Task: estimate the PET-OMAD-S (machine-learned potential) result for cubic Cs3Sb (uniaxially strained by -2.4% along [110]).
Answer: mean atomic volume 45.8 Å^3/atom

Task: estimate the r2SCAN meta-GGA result for Co4GeSi3 (No. 4) (uniaxially strained by +2.4% along [010]).
Answer: mean atomic volume 11.8 Å^3/atom

Task: estimate the DFT-LDA result for Na2CaSnO4 (C2/m).
Answer: mean atomic volume 12.2 Å^3/atom

Task: estimate the vdW-DF-cx result for cubic CsPbF3 (No. 221).
Answer: mean atomic volume 23.0 Å^3/atom
In experiments on it, the volume is 22.12 Å³/atom (diffraction).

Task: estimate the DFT (PBE) result for CsRb (No. 123) ((001) plane strained biaxially by -3.6%) (remark: doubtful).
Answer: mean atomic volume 103.6 Å^3/atom

Task: estimate the DFT (PBE) result for SiGe (No. 166) ((11-20) plane strained biaxially by -1%).
Answer: mean atomic volume 21.8 Å^3/atom

Task: estimate the DFT (PBEsol) result for Mg2Pt (No. 180) ((10-10) plane strained biaxially by -1%).
Answer: mean atomic volume 18.4 Å^3/atom

Task: estimate the DFT (PBEsol) result for delafossite ScCuO2 (R-3m) (at 1.5 GPa).
Answer: mean atomic volume 12.5 Å^3/atom
Measurements on ScCuO2 (R-3m) at ambient pressure find a volume of 12.75 Å³/atom (diffraction).

Q: What does Tersoff (force field) give for SiGe15 (No. 156) ((0001) plane strained biaxially by -1%)?
A: The mean atomic volume is 22.1 Å^3/atom.

Q: What does MACE-MPA-0+D3(BJ) (machine-learned potential) give for elpasolite Rb2KGaF6 (No. 225)?
A: The mean atomic volume is 17.4 Å^3/atom.

Q: What does DFT (PBEsol) give for Ti3Nb3Al2C4 (P3m1) (-2% uniaxial strain along [11-20])?
A: The mean atomic volume is 12.6 Å^3/atom.

Q: What does PET-OMat-S (machine-learned potential) give for YAl4BN6 (P3m1) (at 3 GPa)?
A: The mean atomic volume is 10.8 Å^3/atom.